Calculated properties

r2SCAN+rVV10 run on F2 Ni1 S6 (space group C2/m) (remark: without LO-TO splitting) finished: highest-frequency Γ mode without LO–TO splitting = 628 cm^-1
HSE06 run on CuAu-ordered CuInS2 (space group P-4m2) (remark: without LO-TO splitting) finished: highest-frequency Γ mode without LO–TO splitting = 307 cm^-1 [observed: CuInS2 (I-42d): highest zone-centre phonon = 328 cm⁻¹ (infrared spectroscopy)]
vdW-DF3-opt1 run on Rh7 Ti1 (space group Fm-3m) (remark: without LO-TO splitting) finished: highest-frequency Γ mode without LO–TO splitting = 265 cm^-1
r²SCAN run on Al2 Ga1 P3 (space group Immm) (remark: without LO-TO splitting) finished: highest-frequency Γ mode without LO–TO splitting = 302 cm^-1
PET-OMat-S (machine-learned potential) run on Ni3 S1 (space group Cmcm), +1.5% biaxial strain in the (001) plane (remark: without LO-TO splitting) finished: highest-frequency Γ mode without LO–TO splitting = 413 cm^-1
MACE-MPA-0 (machine-learned potential) run on La2CdSi (space group Fm-3m) (remark: without LO-TO splitting) finished: highest-frequency Γ mode without LO–TO splitting = 166 cm^-1
rVV10 run on Br1 F3 (space group Cmc21) (remark: without LO-TO splitting) finished: highest-frequency Γ mode without LO–TO splitting = 572 cm^-1
PBEsol run on CdZn4Se2Te3 (space group R3m), +1% uniaxial strain along [1-100] (remark: without LO-TO splitting) finished: highest-frequency Γ mode without LO–TO splitting = 222 cm^-1
MACE-MPA-0 (machine-learned potential) run on TiHfCN (space group P4mm) (remark: without LO-TO splitting) finished: highest-frequency Γ mode without LO–TO splitting = 623 cm^-1
PET-OMAD-S (machine-learned potential) run on TiPd2 (space group I4/mmm), +3% uniaxial strain along [100] (remark: without LO-TO splitting) finished: highest-frequency Γ mode without LO–TO splitting = 210 cm^-1
MACE-MPA-0 (machine-learned potential) run on La1 Ta1 Te4 (space group Cmc21) (remark: without LO-TO splitting) finished: highest-frequency Γ mode without LO–TO splitting = 175 cm^-1
EAM (force field) run on Co1 Ta2 (space group I4/mcm), -3% biaxial strain in the (001) plane, other dimensions held (remark: without LO-TO splitting) finished: highest-frequency Γ mode without LO–TO splitting = 323 cm^-1
PBEsol run on half-Heusler ZrRhBi (remark: without LO-TO splitting) finished: highest-frequency Γ mode without LO–TO splitting = 196 cm^-1
HSE06 run on Ba2 Mn1 O6 Te1 (space group Fm-3m), +1.5% biaxial strain in the (001) plane, other dimensions held (remark: not the ground state; without LO-TO splitting) finished: highest-frequency Γ mode without LO–TO splitting = 696 cm^-1
MACE-MPA-0 (machine-learned potential) run on Lu1 O4 W1 (space group P2/c) (remark: without LO-TO splitting) finished: highest-frequency Γ mode without LO–TO splitting = 705 cm^-1
PBEsol run on Ba2 Cu1 Ge2 Zn1 (space group P-6m2) (remark: without LO-TO splitting) finished: highest-frequency Γ mode without LO–TO splitting = 201 cm^-1
r²SCAN run on Ge3 Si2 (space group R-3m), +3% biaxial strain in the (0001) plane (remark: without LO-TO splitting) finished: highest-frequency Γ mode without LO–TO splitting = 446 cm^-1
MACE-MPA-0+D3(BJ) (machine-learned potential) run on InAlTe3 (space group P21/m), +2.4% shear strain between [010] and [001] (remark: without LO-TO splitting) finished: highest-frequency Γ mode without LO–TO splitting = 354 cm^-1
PBEsol run on Ba1 N2 Zr1 (space group P4/nmm) (remark: without LO-TO splitting) finished: highest-frequency Γ mode without LO–TO splitting = 703 cm^-1
rev-vdW-DF2 run on As1 Ge1 In1 S1 (space group P3m1) (remark: without LO-TO splitting) finished: highest-frequency Γ mode without LO–TO splitting = 281 cm^-1
PBEsol run on O8 Sc4 Sn1 (space group C2/m), on the lattice of Ga4SnO8 (remark: without LO-TO splitting) finished: highest-frequency Γ mode without LO–TO splitting = 746 cm^-1
PBEsol0 run on rhombohedral Al4C3, +1.8% shear strain between [0001] and [11-20] (remark: without LO-TO splitting) finished: highest-frequency Γ mode without LO–TO splitting = 901 cm^-1 [observed: unstrained Al4C3 (R-3m): highest zone-centre phonon = 864.4 cm⁻¹ (powder, Raman)]
PBEsol run on Ag2 Pd1 Sc3 (space group P4/mmm) (remark: without LO-TO splitting) finished: highest-frequency Γ mode without LO–TO splitting = 233 cm^-1
LDA run on Al1 As1 Ga2 Sb2 (space group I-4m2) (remark: without LO-TO splitting) finished: highest-frequency Γ mode without LO–TO splitting = 265 cm^-1
r²SCAN run on Sc2 Se3 (space group R-3) (remark: without LO-TO splitting) finished: highest-frequency Γ mode without LO–TO splitting = 312 cm^-1
HSEsol run on Al4 Ni1 Pt1 Rh2 (space group R-3m) (remark: without LO-TO splitting) finished: highest-frequency Γ mode without LO–TO splitting = 345 cm^-1
r²SCAN run on In3 La1 Pt1 (space group I4mm), +2% biaxial strain in the (001) plane (remark: without LO-TO splitting) finished: highest-frequency Γ mode without LO–TO splitting = 191 cm^-1
PBEsol run on Cd1 Pb2 Sn1 Te4 (space group R3m) (remark: without LO-TO splitting) finished: highest-frequency Γ mode without LO–TO splitting = 129 cm^-1
r²SCAN run on Ac1 Li1 Pb2 Se4 (space group I4/mmm) (remark: without LO-TO splitting) finished: highest-frequency Γ mode without LO–TO splitting = 157 cm^-1
r²SCAN run on Ru3 Si2 Zr1 (space group P6/mmm) (remark: without LO-TO splitting) finished: highest-frequency Γ mode without LO–TO splitting = 481 cm^-1
LDA run on Ge2 Hf1 Zr1 (space group P4/mmm) (remark: without LO-TO splitting) finished: highest-frequency Γ mode without LO–TO splitting = 259 cm^-1
PBEsol run on Mg1 Ni2 Sb1 (space group Fm-3m) (remark: without LO-TO splitting) finished: highest-frequency Γ mode without LO–TO splitting = 284 cm^-1